- trigonal Hf₆CNO (space group P312, trigonal), under uniaxial strain of -3% in the [11̄00] direction: MS-B86bl theoretical band-gap energy 0.00 eV
- hexagonal MoRu₃Co₂ (space group P6̄m2, hexagonal): HSE06 theoretical band-gap energy 0.00 eV
- ScAlCO (space group P63mc), +0.8% uniaxial strain along [1-100]: PBEsol theoretical band-gap energy 1.15 eV
- tetragonal ZrTaMo₂Ge₂ (space group P4mm, tetragonal): r²SCAN theoretical band-gap energy 0.00 eV
- RbAsTe2 (space group R3m): HSE12s theoretical band-gap energy 1.15 eV
- hexagonal Ti₂CuAg₃ (space group P6̄m2, hexagonal), (112̄0) plane strained biaxially by -1.5%: vdW-DF-cx theoretical band-gap energy 0.00 eV
- CoNiCuSn2 (space group P3m1), -1% biaxial strain in the (11-20) plane: HISS theoretical band-gap energy 0.00 eV
- trigonal HfZr₃S₃Se₅ (space group P3m1, trigonal): HISS theoretical band-gap energy 1.30 eV
- tetragonal RbMgAgTe₂ (space group I4̄m2, tetragonal), under uniaxial strain of -1% in the [001] direction: mBEEF theoretical band-gap energy 2.17 eV
- monoclinic BaCa₃Zn₄Ge₄ (space group C2/m, monoclinic), -2.4% [001] uniaxial strain, lateral dimensions fixed: r²SCAN theoretical band-gap energy 0.00 eV
- tetragonal BaMoRuAs₂ (space group I4̄m2, tetragonal): HSE06 theoretical band-gap energy 0.00 eV
- rhombohedral NaMgP (space group R3̄m, rhombohedral), same cell size and shape as NaMgAs: r²SCANh theoretical band-gap energy 2.34 eV
- monoclinic Rh₃CoGa₂ (space group P2/m, monoclinic): PBEsol+DMFT theoretical band-gap energy 0.00 eV
- orthorhombic In₅PAs₂Sb₂ (space group Imm2, orthorhombic), applied [100]–[001] shear of +3.6%: HSE06 theoretical band-gap energy 0.25 eV
- Ba3V2O8 (space group R-3m), at 4 GPa: B1WC theoretical band-gap energy 5.31 eV; vs measured: Ba3V2O8 (R-3m) at ambient pressure: band gap = 3.8 eV (powder, diffuse reflectance)
- rhombohedral CaB₂HfO₆ (space group R3̄c, rhombohedral), (0001) plane strained biaxially by -1.2%: PBE0+SOC theoretical band-gap energy 7.74 eV